Calculated properties

PET-OMat-S (machine-learned potential) run on CaPdNiP₂ in I-4m2, +1.2% [001] uniaxial strain finished: average volume per atom = 15.8 Å^3/atom
MACE-MPA-0 (machine-learned potential) run on Cd₄HgZnS₆ in P3m1 finished: average volume per atom = 25.4 Å^3/atom
r²SCAN+D4 run on cubic perovskite SrSiO₃ finished: average volume per atom = 9.7 Å^3/atom; vs lab value: SrSiO3 (C2/c): volume 14.87 Å³/atom (293 K, diffraction)
PET-MAD-S 1.6+D3(BJ) (machine-learned potential) run on Ag2CdGeSe3S in Cm finished: average volume per atom = 25.0 Å^3/atom
HSE06 run on Ti₃Ru in Immm finished: average volume per atom = 15.6 Å^3/atom
PET-OMat-S (machine-learned potential) run on ordered CdSe₀.₅Te₀.₅ in P4/nmm finished: average volume per atom = 26.4 Å^3/atom
r2SCAN run on MoO₃ in P6₃, -1.2% biaxial strain parallel to (10-10) finished: average volume per atom = 12.0 Å^3/atom; vs lab value: unstrained MoO3 (Pnma): volume 12.69 Å³/atom (diffraction)
r²SCAN+rVV10 run on CaGe3S4 in Pm, -1.2% biaxial strain in the (010) plane (remark: doubtful: this method may have relaxed the cell to another structure than the given one) finished: average volume per atom = 20.4 Å^3/atom
PBEsol run on ZnAlNO in Pmc2₁ finished: average volume per atom = 11.0 Å^3/atom
SevenNet-l3i5 (machine-learned potential) run on TiMoNi in Fmmm (remark: doubtful: it relaxed to a cell whose proportions differ from the given one's by over 8%) finished: average volume per atom = 14.3 Å^3/atom
r²SCAN+SOC run on Au₅Cd in P-62m finished: average volume per atom = 17.7 Å^3/atom
PET-OMat-S (machine-learned potential) run on RbVCl₆ in C2/m (remark: doubtful: it relaxed to a cell whose proportions differ from the given one's by over 8%) finished: average volume per atom = 32.2 Å^3/atom
HSE06 run on Mo2Pt3Ni in P-6m2 finished: average volume per atom = 14.4 Å^3/atom
r²SCAN+D3(BJ)-ATM run on LuAlSi2O7 in C2 finished: average volume per atom = 10.7 Å^3/atom
PBEsol run on SrPdF₆ in Fm-3m, +2% biaxial strain parallel to (001) finished: average volume per atom = 20.4 Å^3/atom
r2SCAN run on LaCo2SiGe in I4mm finished: average volume per atom = 16.5 Å^3/atom